{"formula": "Y2B3C5", "sg": "Amm2", "xc": "PBEsol", "logarithmic average phonon frequency ω_log [meV]": 36.5, "defect-free London length λ_L [nm]": 46, "superconducting coherence length in the clean limit [nm]": 173, "superconducting gap anisotropy on the Fermi surface [%]": 55, "twice the first moment of the Eliashberg function α²F(ω) [meV²]": 1482}
{"formula": "Li2MgIn2", "sg": "R-3m", "xc": "r2SCAN, from the optical spectrum", "conduction-electron plasma energy [eV]": 5.14}
{"formula": "calcium bromide chloride", "sg": "P4/nmm, no. 129", "xc": "r2SCAN", "optical dielectric constant": 3.44, "lowest optical phonon frequency at Γ [1/cm]": -22, "highest zone-centre phonon wavenumber with the longitudinal-optical (LO) correction [1/cm]": 291}
{"formula": "La4O5Te", "sg": "P-3m1, no. 164", "xc": "HSE06", "magnetization M [μ_B/atom]": 0.00}
{"formula": "YIn(BO3)2", "sg": "R-3", "xc": "r2SCAN+rVV10", "ρ [g/cc]": 4.81, "energy above the convex hull of competing phases [meV atom⁻¹]": 20, "E_coh [eV/atom]": 6.53}
{"formula": "Ca2Al3O6", "sg": "I-43m, no. 217", "xc": "r2SCAN", "ρ [g/cc]": 2.35, "energy above the convex hull of competing phases [meV atom⁻¹]": 55, "E_coh [eV/atom]": 6.07}
{"formula": "TlPb2BiTe4", "sg": "Cmmm", "xc": "r2SCAN+rVV10", "ρ [g/cc]": 8.09, "energy above the convex hull of competing phases [meV atom⁻¹]": 2, "E_coh [eV/atom]": 3.06}
{"formula": "CdSiP2", "sg": "I-42d", "xc": "r2SCAN", "volume per atom [Å³ per atom]": 21.2}
{"formula": "Rb2SnO2", "sg": "P21/m, no. 11", "xc": "r2SCAN", "volume per atom [Å³ per atom]": 25.8, "expt.": "Rb2SnO2 (P212121): volume 24.10 Å³/atom (diffraction)"}
{"formula": "Zr4RhPd", "sg": "I422, no. 97", "xc": "r2SCAN", "ρ [g/cc]": 7.97, "energy above the convex hull of competing phases [meV atom⁻¹]": 16, "E_coh [eV/atom]": 5.91, "total density of states (TDOS) at E_F [per eV per atom]": 1.17}
{"formula": "KNaNb2O6", "sg": "Imm2", "xc": "r2SCAN", "ρ [g/cc]": 4.48, "energy above the convex hull of competing phases [meV atom⁻¹]": 14, "E_coh [eV/atom]": 5.93, "expt.": "K0.5Na0.5NbO3 (alloy, monoclinic perovskite): density 4.54 g/cm³ (ceramic, X-ray density, X-ray diffraction)"}
{"formula": "CaCuP", "sg": "P63/mmc, no. 194", "xc": "r2SCAN", "magnetization M [μ_B/atom]": 0.00}